Task: estimate the r2SCAN result for trigonal Ta₄Ga₂CN (P-3m1).
Answer: V/N 13.9 A^3/atom

Task: estimate the PBEsol result for tetragonal CsNa₂SbS₄ (I-42m).
Answer: V/N 29.3 A^3/atom

Task: estimate the HSE06 result for Zr6Ni2ON (C2/m).
Answer: V/N 16.0 A^3/atom

Task: estimate the SOGGA result for cubic TiTaNbAl (F-43m).
Answer: V/N 16.6 A^3/atom

Task: estimate the SG4 result for orthorhombic LiRhF₄ (Cmmm).
Answer: V/N 11.6 A^3/atom

Task: estimate the HSE06 result for cubic Mg₃HgTe₄ (P-43m) (at 2 GPa).
Answer: V/N 32.5 A^3/atom

Task: estimate the MS-PBEl result for tetragonal CaPdSiN (P4/nmm).
Answer: V/N 16.0 A^3/atom

Q: What does LDA give for orthorhombic VIr (uniaxial strain ε = -1.5% along [100])?
A: The V/N is 13.1 A^3/atom.
In experiments on unstrained VIr (Cmmm), the volume is 13.67 Å³/atom (diffraction).